Calculated properties

We ran r2SCAN on a zinc substitutional on nickel (site 2 of 2) in ScSbNi2O6 (space group R3, rhombohedral) (substituted fraction x = 1/8) and found that its substitution energy is -0.81 eV.
When a cerium substitutional on tantalum in TaPd (space group P4/nmm, tetragonal) (substituted fraction x = 1/16) is calculated with PBEsol, the cell length a is 3.296 Å, the cell length c is 6.035 Å, the average distance from the impurity site to the 14 nearest atoms is 3.035 Å and the lattice volume change on a per-atom basis is 1.693 %.
We ran HSE06 on a (100)-oriented surface of Cs2TiClBr5 (space group I4mm, tetragonal) (3.7 Å slab) and found that its E_vac − E_VBM is 7.03 eV.
When neutral interstitial hydrogen in Hf2ZrInC (space group P4/mmm, tetragonal) (30-atom cell, chemical potentials of the pure elements) is calculated with r2SCAN, the defect formation enthalpy ΔHf is -0.14 eV.
When a neutral tantalum vacancy defect in ScTaRuIr (space group F-43m, cubic) (cell size N_atoms = 32) is calculated with LDA, the DOS near EF (about ±0.4 eV) is 0.666 states/eV per atom.
When a neutral zirconium vacancy defect (site 3 of 3) in HfZr3Sb2As2 (space group P3m1, trigonal) (32-atom cell, chemical potentials of the pure elements) is calculated with PBEsol, the defect formation enthalpy ΔHf is 3.05 eV.
We ran PBEsol on PtAuAg2 (space group R-3m, rhombohedral) and found that its incompressibility is 171 GPa.
We ran HSE06 on an antimony substitutional on tellurium (next to 6 Pb) in Pb2CdSeTe2 (space group P3m1, trigonal) (substituted fraction x = 1/8) and found that its calculated widest gap in the density of states around EF is 0.506 eV and its calculated E_LUMO − E_HOMO is 0.000 eV.
When Li4Sc3InTe8 (space group C2/m, monoclinic) is calculated with PBEsol, the incompressibility is 46 GPa.
We ran r2SCAN on Pt substituting for Hg in HgTe (space group P3221) (1 in 12) and found that its calculated widest gap in the density of states around EF is 0.381 eV and its calculated E_LUMO − E_HOMO is 0.381 eV. As measured, undoped HgTe (F-43m) has a band gap of 0 eV (a semimetal, at an unstated temperature).
When a neutral manganese vacancy defect in Mg2CrMn3S8 (space group R-3m, rhombohedral) (cell size N_atoms = 28) is calculated with HISS, the net spin magnetic moment per cell is 23 μ_B and the maximum spin magnetic moment on a single atom is 3.856 μ_B.
When Y8Au4MgInGa2 (space group P2/m) is calculated with PBEsol, the calculated band-gap energy is 0.00 eV.
When a gold substitutional on iridium in MoCr4Ir (space group F-43m, cubic) (substituted fraction x = 1/4) is calculated with MS0, the DOS near EF (about ±0.4 eV) is 0.854 states/eV per atom.
When a neutral aluminum antisite on the magnesium site in MgFeAlO4 (space group Imma, orthorhombic) (cell size N_atoms = 28) is calculated with TASK (remark: doubtful), the net spin magnetic moment per cell is 0.015 μ_B and the maximum spin magnetic moment on a single atom is 4.131 μ_B.
We ran PBEsol on a (10-10)-oriented surface of Ti3Ni3GeSi2 (space group P-62m, hexagonal) (10.5 Å slab) and found that its calculated band-gap energy is 0.00 eV.
We ran SevenNet-0+D3(BJ) (machine-learned potential) on Rb2K2Zn2SiGe (space group Amm2, orthorhombic) and found that its Hill-averaged shear modulus GH is 6.80 GPa, its Hill-averaged Young's modulus is 17.75 GPa, its highest Γ-point phonon frequency of the simulation cell is 295.5 1/cm, its excess enthalpy over a mechanical mixture of Amm2 RbKZnGe and Amm2 RbKZnSi is -2.997 meV atom⁻¹, its νH is 0.305 and its longitudinal wave speed cL in a polycrystal is 2.752 km s⁻¹.